DFT results

MgGeN2 in R-3m, +3% biaxial strain in the (0001) plane by GLLB-SC → hole conductivity effective mass (directional harmonic mean) 0.664 m_e
Hf3TiB8 in P6/mmm by MS2 (remark: doubtful: it includes the strain energy of another functional's geometry) → mixing enthalpy with respect to P6/mmm TiB2 and P6/mmm HfB2 14.28 meV per atom
MgHgS2 in P-4m2 by DFT (r2SCAN) → stiffness matrix element C13 52.29 GPa, stiffness matrix element C33 67.05 GPa, stiffness matrix element C44 25.50 GPa, Voigt-Reuss-Hill Poisson ratio ν_VRH 0.365, speed of sound (longitudinal, polycrystalline) 4.083 km/s, shear sound speed (polycrystalline) 1.879 km/s
Li3Sb in Fm-3m, +1.6% uniaxial strain along [110], other dimensions held by DFT (PBEsol) → hole conductivity effective mass (directional harmonic mean) 0.272 m_e, elastic strain energy 1.099 meV per atom, uniaxial stress (+ tensile, − compressive) 1.330 GPa
HfIr3 in Pm-3m, +2.4% biaxial strain in the (001) plane by DFT (r2SCAN) → atomic volume 15.7 Å³ per atom [lab value: unstrained HfIr3 (Pm-3m): volume = 15.13 Å³/atom (diffraction)]
bcc Rb by DFT (r2SCAN) → total EPC strength λ 0.097, electron mean free path at 300 K 53.57 nm
Pd in Fm-3m, -3% biaxial strain in the (001) plane by DFT (PBEsol) → electronic DOS in a window of about ±0.2 eV centered on the Fermi energy 2.014 states/eV per atom, average Fermi velocity 3.114 10⁵ m/s, free-carrier plasma energy averaged over all directions 7.694 eV, intraband plasma energy for polarisation parallel to the basal plane 7.786 eV, intraband plasma frequency ω_p (E ∥ c) 7.505 eV, direction-averaged ρλ 3.922 10⁻¹⁶ Ω m² [lab value: unstrained Pd (Fm-3m): plasma energy = 5.67 eV (from infrared Drude fit, optical), plasma energy = 5.46 eV (Drude fit by eye to infrared optical constants), plasma energy = 5.5 eV]
hexagonal close-packed Re by DFT (r2SCAN) → c-axis resistivity scaling figure of merit (ρ_0λ) 4.573 10⁻¹⁶ Ω m²
frankdicksonite (BaF2), -1.5% axial strain in the [110] direction by DFT (PBEsol) → lowest ω_opt(Γ) (< 0 if imaginary) 180.6 1/cm, orientation-averaged phonon thermal conductivity at 300 K 6.776 W m⁻¹ K⁻¹, average κ_L at 300 K (isotopically pure) 6.793 W m⁻¹ K⁻¹ [lab value: unstrained BaF2 (fluorite, Fm-3m): thermal conductivity = 12 W/(m K) (300 K)]
tetragonal Pt2Si, +2.25% axial strain in the [100] direction by vdW-DF-C09 → calculated band gap 0.00 eV
YCo2Si2 in I4/mmm by DFT (PBEsol) → D_calc 6.143 g cm⁻³, average distance from each atom to its closest neighbor 2.395 Å, unit-cell parameter a 3.834 Å, lattice parameter c 9.672 Å, average nearest-neighbor distance at the 4-coordinate Si site 2.248 Å [lab value: a = 3.888, c = 9.734 Å (powder, X-ray diffraction)]
zinc-blende AlP by DFT-LDA (remark: without LO-TO splitting) → ω_max(Γ) 444 1/cm [lab value: zone-centre TO phonon = 439.4 cm⁻¹ (zincblende, single crystal)]
W3Nb2 in R-3m by SevenNet-l3i5 (machine-learned potential) → atomic volume 16.8 Å³ per atom
rock-salt KCl in Fm-3m by r2SCANh → calculated band gap 6.65 eV [lab value: band gap = 8.7 eV (single crystal, direct)]
löllingite-type RuAs2 by DFT (PBE) → hole conductivity effective mass (directional harmonic mean) 0.288 m_e
B3 AlAs, biaxially strained by -2.4% in the (110) plane, cell otherwise fixed by DFT (r2SCAN) (remark: doubtful: the result may have an error that comes from the set-up or the analysis) → effective mass of electrons 0.32 m_e [lab value: unstrained AlAs (zincblende, F-43m): electron mass = 0.35 m_e (X minimum)]